Compound, Symmetry, System, Functional, Remark, Result, experiment
AuInTe₂, No. 166, -, r²SCAN+SOC, -, volume per atom 26.6 Å^3/atom, -
In₄TeSe₂S, No. 156, -3.6% strain applied along the [1-100] axis, SevenNet-l3i5+D3(BJ) (machine-learned potential), -, energy difference ΔE with respect to the unstrained lattice 4.653 meV atom⁻¹; stress along the uniaxial loading direction (positive for tension) -1.323 GPa, -
MgHg2S3, P3m1, -, DFT-r2SCAN, -, "elastic stiffness c33 89.90 GPa; elastic stiffness c44 13.95 GPa; νH 0.374; speed of sound (longitudinal, polycrystalline) 3.713 km s⁻¹; transverse elastic wave velocity in the polycrystal 1.667 km s⁻¹; ΘD (elastic) 191.2 K", -
6H-SiC, -, "under biaxial strain of +2.4% in the (11-20) plane, other dimensions fixed", PBE0@PBE, -, calculated E_gap 3.41 eV, "unstrained SiC (6H, P63mc): band gap 3.0 eV (indirect)"
LaScBr₄Cl₂, No. 6, +0.75% strain applied along the [001] axis, DFT-r2SCAN, -, largest La–ligand distance in the first coordination shell 3.575 Å; strain averaged over the two transverse directions -0.189 %, -
tetragonal ZrO₂, -, -, PBE+U, -, volume per atom 11.6 Å^3/atom, volume 11.16 Å³/atom (diffraction)
Ti2MnOs, Fm-3m, at 4.5 GPa, DFT-PBE, -, cell length a 6.049 Å; mass density 10.23 g/cc; mean NN distance 2.619 Å; min. Mn–1NN distance 2.619 Å; largest Mn–ligand distance in the first coordination shell 2.619 Å; relative volume variation -2.062 %, -
WMnP₂Br₂, No. 187, lattice fixed to that of WMoP₂Br₂, rev-vdW-DF2, -, net spin moment 0.74 μB per atom, -
GaAl₆N₇, No. 160, +1% (0001) biaxial strain, DFT-PBEsol, -, hole conductivity effective mass (directional harmonic mean) 0.737 m_0; energy difference ΔE with respect to the unstrained lattice 3.055 meV atom⁻¹; mean in-plane stress σ∥ (positive = tensile) 4.681 GPa, -
MgZnO2, P3m1, at 7.5 GPa, rigid-ion Morse (force field), -, volume per atom 11.3 Å^3/atom, -
PtS₂, No. 164, -1.5% strain applied along the [11-20] axis, r²SCAN+rVV10, doubtful: it relaxed to a cell whose proportions differ from the given one's by over 8%, volume per atom 18.7 Å^3/atom, unstrained PtS2 (P-3m1): volume 18.26 Å³/atom (diffraction)
Co3NiSi8, C2/m, +2.4% biaxial strain in the (100) plane, DFT-PBE, -, calculated E_gap 0.00 eV, -
ScTaCl₈, No. 3, -, PBE+D3(BJ), -, volume per atom 26.6 Å^3/atom, -
Mg₂ScV, No. 47, opposite spins on successive (100) layers, DFT-PBE, -, cell length a 4.600 Å; lattice parameter b 3.615 Å; lattice parameter c 4.966 Å; mass density 2.906 g/cc; mean NN distance 2.925 Å, -
NiIr, No. 221, external pressure of 1.5 GPa, DFT-PBE, -, volume per atom 12.6 Å^3/atom, -
Ti₂HfMoSi₄, No. 25, external pressure of 2 GPa, DFT-PBE, -, cell length a 3.585 Å; mass density 6.558 g/cc; mean NN distance 2.585 Å; relative volume variation -1.890 %, -